Calculated properties

- tetragonal Sn₂CuSbBr₈ [P4mm, #99]: rev-vdW-DF2 average volume per atom 32 Å³/atom
- LuH3O3 [P63], -3% biaxial strain in the (11-20) plane: DFT-PBEsol average volume per atom 8 Å³/atom
- orthorhombic ordered Hf₀.₂₅Ti₀.₇₅ [Imm2, #44], +2.4% uniaxial deformation along [100]: PET-MAD-S 1.6 (machine-learned potential) average volume per atom 19 Å³/atom
- PbSe [F-43m]: DFT (LDA) average volume per atom 37 Å³/atom [experiment: PbSe (Fm-3m): volume 28.67 Å³/atom (298 K, diffraction)]
- tetragonal CrK₃F₇ [P4/mbm, #127], without spin polarization: DFT-PBE average volume per atom 16 Å³/atom
- α-quartz SiO₂ [P3₂21, #154]: PET-OMat-S (machine-learned potential) average volume per atom 13 Å³/atom [experiment: volume 12.56 Å³/atom (diffraction)]
- rock-salt ZrN: DFT-PBE average volume per atom 12 Å³/atom [experiment: volume 11.99 Å³/atom (diffraction)]
- PHF2 [P212121], at 3 GPa: PET-OMat-S+D3(BJ) (machine-learned potential) average volume per atom 11 Å³/atom